HSE06 hybrid DFT gives Ho1 K1 O6 Ti2 [Pmc2$_1$, No. 26] (remark: 4f levels left out) a calculated least direct gap of 4.35 eV.

HSE06 hybrid DFT gives layered LiCrO$_2$ a calculated least direct gap of 5.03 eV and a density of 4.35 g/cm³.

HSE06 hybrid DFT predicts that Ca1 O4 S1 [P6$_2$22, No. 180] has a calculated least direct gap of 7.60 eV.

Experiment gives I1 In1 (Cmcm) a density of 5.32 g/cm³ (orthorhombic, 298 K). HSE06+D3 predicts that I1 In1 [Cmcm, No. 63] has a calculated least direct gap of 1.48 eV and a density of 5.79 g/cm³.

HSE06 hybrid DFT predicts that Na2 O6 S2 [P321, No. 150] has a calculated least direct gap of 7.06 eV.

r2SCAN meta-GGA gives Mg1 Na1 Sb1 [Pnma, No. 62] a calculated least direct gap of 1.86 eV.

HSE06 hybrid DFT gives Na1 Sb1 Sn1 Te3 [P3m1, No. 156] a calculated least direct gap of 0.75 eV.

Experiment gives Cl1 Li1 (NaCl structure, Fm-3m) a band gap of 9.4 eV. HSE06 hybrid DFT predicts that Cl1 Li1 [Pm-3m, No. 221] has a calculated least direct gap of 6.39 eV.

HSE06 hybrid DFT gives Au1 K3 Po2 [R-3c, No. 167] a calculated least direct gap of 2.51 eV.

HSE06 hybrid DFT predicts that In1 Na1 S1 Se1 [R3m, No. 160] has a calculated least direct gap of 2.28 eV, a density of 4.59 g/cm³ and an energy above competing phases of 21 meV/atom.

HSE06 hybrid DFT gives BaLa2Se4 [I-42d] a calculated least direct gap of 2.60 eV.

HSE06 hybrid DFT predicts that B1 In1 O8 P2 [I-4, No. 82] has a calculated least direct gap of 5.96 eV.

r2SCAN meta-GGA predicts that B2 Cd3 Li2 S7 [P1, No. 1] has a calculated least direct gap of 2.97 eV.

r2SCAN+rVV10 predicts that Cl3 N3 Ti1 [Cm, No. 8] has a calculated least direct gap of 1.28 eV.

HSE06 hybrid DFT gives O2 Pb1 Tl2 [R-3m, No. 166] a calculated least direct gap of 0.62 eV.

HSE06 hybrid DFT predicts that Br1 Cl1 F1 Rb1 [P2$_1$/m, No. 11] has a calculated least direct gap of 4.16 eV.

As measured, O3 W1 (P21/c) has a smallest direct gap of 3.5 eV (direct optical gap, photoelectrochemical). r2SCAN+U predicts that O3 W1 [P6mm, No. 183] has a calculated least direct gap of 3.35 eV.

HSE06 hybrid DFT predicts that Pt1 Se4 Zr1 [P-3m1, No. 164] has a calculated least direct gap of 1.41 eV.

HSE06 hybrid DFT gives BiIBrCl [Pnma] a calculated least direct gap of 3.24 eV.

r2SCAN+rVV10 gives cubic antiperovskite K$_3$OBr a calculated least direct gap of 1.32 eV.

Experimentally, I2 Pb1 (hexagonal, P-3m1) has a band gap of 2.32 eV (298 K). HSE06 hybrid DFT gives I2 Pb1 [Pmma, No. 51] a calculated least direct gap of 1.14 eV.

r2SCAN meta-GGA predicts that Ga1 O4 Sb1 [I4$_1$md, No. 109] has a calculated least direct gap of 1.72 eV.

r2SCAN meta-GGA predicts that Mo2 Na2 O9 Ti1 [P3c1, No. 158] has a calculated least direct gap of 2.45 eV.

HSE06 hybrid DFT gives TaTe4I [P-1] a calculated least direct gap of 0.70 eV.

HSE06 hybrid DFT predicts that I1 La1 O4 [Pc, No. 7] has a calculated least direct gap of 3.35 eV.

When FeAsSe (P21/c) is measured, the band gap is 0.6 eV (arsenopyrite type, ceramic, thermal gap, from data at 600-900 K, resistivity versus temperature). HSE06 hybrid DFT predicts that arsenopyrite-type FeAsSe has a calculated least direct gap of 1.30 eV.

r2SCAN meta-GGA gives Br1 O1 Sc1 [Pmmn, No. 59] a calculated least direct gap of 3.85 eV.

HSE06 hybrid DFT gives K4 O1 S3 Ti1 [R3m, No. 160] a calculated least direct gap of 3.83 eV, a density of 1.90 g/cm³ and an energy above competing phases of 91 meV/atom.

r2SCAN meta-GGA gives RbLiHfF6 [Pnma] a calculated least direct gap of 8.17 eV.

HSE06 hybrid DFT predicts that high-temperature Li$_3$InBr$_6$ has a calculated least direct gap of 3.92 eV.

As measured, Cl3 Cs1 Sn1 (cubic perovskite, Pm-3m) has a band gap of 2.83 eV (powder, 300 K, UV-visible diffuse reflectance). HSE06 hybrid DFT gives Cl3 Cs1 Sn1 [Cmcm, No. 63] a calculated least direct gap of 3.19 eV.

DFT (PBEsol) predicts that cubic perovskite LiSrH$_3$ has a calculated least direct gap of 2.68 eV.